r2SCAN gives BCo2Mn in Pnma a volume of 9.8 Å³/atom.
r2SCAN gives GeNiTi in P63mc (spin polarization neglected) an E_f of -0.70 eV atom⁻¹.
HSE06 gives Ca5SiAs2 in Cmcm a calculated electronic band gap of 0.00 eV.
r2SCAN gives Fe2KO4Rb in P21 a volume of 16.1 Å³/atom.
r²SCAN+U gives F6KLi2Mn in P-1 (remark: the magnetic order is undecided) a largest atom-resolved magnetic moment of 4.25 Bohr magnetons, a saturation magnetic polarisation Js of 0.36 T and an E(lowest non-FM order) − E(FM) of 0.0 meV per magnetic atom.
r2SCAN gives YHfCu2Al in P42/mnm (no spin) an E_f of -0.30 eV atom⁻¹.
r²SCAN+D4 gives H3NO2S2 in Cm a calculated electronic band gap of 3.71 eV.
r²SCAN, harmonic gives AgO3Ra2 in C2/m a lowest zone-center optical phonon frequency from r2SCAN (imaginary modes shown as negative) of 58 cm⁻¹, a r2SCAN wavenumber of the highest optical mode at Γ excluding the non-analytical term of 496 cm⁻¹, a lowest phonon frequency at cell-doubling wave vectors from r2SCAN (negative values denote imaginary modes) of 33 cm⁻¹, a most negative vibrational frequency with the r2SCAN meta-GGA (0 if all frequencies are real) of 0 cm⁻¹, a maximum phonon frequency (r2SCAN) of 526 cm⁻¹ and a phonon DOS centroid (r2SCAN) of 198 cm⁻¹.
r2SCAN predicts that CaN2W in P63/mmc has an E_f of -1.09 eV atom⁻¹.
Boltzmann equation in PET-MAD, on a structure that the potential relaxed and DFT didn't gives LaO3Y in R3c (temperature: 300) a wave-like tunneling fraction of κL at 300 K from the Boltzmann transport equation with a machine learning potential of 4 %, a fraction of the scattering of heat-carrying phonons arising from four-phonon (4ph) processes at 300 K in a Boltzmann transport calculation with a machine learning interatomic potential (MLIP) of 5 %, a thermal-conductivity-weighted median phonon mean free path at 300 K from the BTE with a machine-learning interatomic potential of 79.1 nm, a lattice thermal conductivity along the a axis at 300 K from the Boltzmann transport equation with a machine learning interatomic potential of 7.23 W/m·K, a κL along b at 300 K (BTE, MLIP) of 7.23 W/m·K and a c-axis κ_lat at 300 K from Boltzmann transport with a machine-learned force field of 6.29 W/m·K.
r2SCAN gives B4BeNb in Cmmm a volume of 8.1 Å³/atom.
r2SCAN gives CeIr4Al4 in P4/nmm an E_f of -1.01 eV atom⁻¹.
r2SCAN predicts that Mn3Zn2 in P4/mmm has a volume of 14.3 Å³/atom.
PBE gives chalcopyrite CuS2Tl a volume of 23.1 Å³/atom. As measured, CuS2Tl (I-42d) has a volume of 21.87 Å³/atom (diffraction).
r²SCAN+rVV10 predicts that BiTe3Tl3 in Cc has a volume of 33.8 Å³/atom.
a learned potential, on a structure that the potential relaxed and DFT didn't gives Al4Au2Ga5La3 in Immm an equilibrium volume V0 from ML force field relaxation only (no DFT relaxation) of 20.21 Å³/atom, a MLFF formation energy E_form of the MLFF-optimised structure without DFT re-optimisation of -0.646 eV atom⁻¹ and a ΔE_MLIP vs. competing phases (MLIP-relaxed, not DFT-relaxed) of 57 meV atom⁻¹.
r2SCAN gives Co4Ge3La2Sb in P4mm (remark: the magnetic order is undecided) a total magnetic moment per atom of 0.00 μB/atom.
r2SCAN predicts that BaCaCu in P21/m has a total magnetic moment per atom of 0.00 μB/atom.
PBE predicts that LuAsTe in P4/nmm has a volumetric mass density of 8.64 g/cm^3, a ΔE vs. competing phases of 26 meV atom⁻¹, a crystal binding energy relative to isolated atoms of 4.22 eV atom⁻¹ and a N(EF) of 0.36 per eV per atom.
r2SCAN gives MgO6P2 in I-42m an optical dielectric constant calculated with r2SCAN of 1.84.
r2SCAN predicts that AuHfZnZr in P4/nmm has a largest atom-resolved magnetic moment of 0.43 Bohr magnetons, a saturation magnetic polarisation Js of 0.00 T, an abs((N_↑ − N_↓)/(N_↑ + N_↓)) at EF of 0.0 % and an E(lowest non-FM order) − E(FM) of -12.5 meV per magnetic atom.
PBEsol+DMFT at 600 K with a fixed double counting, paramagnetic gives Mn2FeSe4 in I-42m (double counting: fixed, kelvin: 600) a charge gap of the paramagnetic DMFT solution of 0.0 eV, a DMFT long-time local moment along one axis in the paramagnetic state, maximum over sites of 4.0 Bohr magnetons and a maximum DMFT instantaneous local moment √⟨m_z²⟩ of 4.16 Bohr magnetons.
r²SCAN+U predicts that AsLiNiO4 in Imma has an E_f of -1.70 eV atom⁻¹.
r²SCAN+rVV10 gives Cl6CsV in R-3m a volumetric mass density of 2.88 g/cm^3 and a crystal binding energy relative to isolated atoms of 3.26 eV atom⁻¹.